DFT results

According to r2SCAN+rVV10, KScS₂ (R3̄m) has a volume of 23 Å³/atom. Measurements on it find a volume of 22.76 Å³/atom (292 K, diffraction).

At the r²SCAN level, LiYBe₂O₄ (I4̄) shows a magnetization M of 0.0 Bohr magnetons per atom.

According to r2SCAN+U+rVV10, KNiCl₃ (P6₃/mmc) has a formation enthalpy of -1.5 eV/atom.

At the scattering in proportion to the density of states in r2SCAN with spin-orbit coupling level, Cu₂ZnGeTe₄ (I4̄) (temperature: 300) shows a thermopower of the undoped material at 300 K with DOS-proportional scattering of -66 μV/K.

At the r²SCAN level, VRe₄B₃ (I4/mcm) shows a rigidity modulus of 114 GPa and a Young's modulus of elasticity of 310 GPa.

According to r²SCAN, TaZnAl (Cmcm) has a rigidity modulus of 120 GPa and a Young's modulus of elasticity of 290 GPa.

At the HSE level, Rb2Pd3Se4 (Fmmm) shows a calculated electronic band gap of 1.6 eV.

According to r²SCAN, RbAl(SeO₄)₂ (C2/m) has a magnetization M of 0.0 Bohr magnetons per atom.

At the GGA-PBE level, FeSi-type AuBe shows a ρ_calc of 13.07 g/cm^3, an E_compound − E_competing phases of -10 meV per atom, an atomisation energy per atom of 3.53 eV/atom and a DOS at EF of 0.29 per eV per atom.

At the r²SCAN level, CdCO₃ (Pnma) shows a formation enthalpy of -1.4 eV/atom. Experiment gives CdCO3 (G0_1, R-3c) a formation enthalpy of -747 kJ/mol (298 K).

At the r2SCAN+rVV10 level, Cs₃MnAs₂ (Ibam) shows a magnetization M of 0.7 Bohr magnetons per atom.

According to r²SCAN, MgMn₅As₄ (P4̄m2) has a volume of 21 Å³/atom.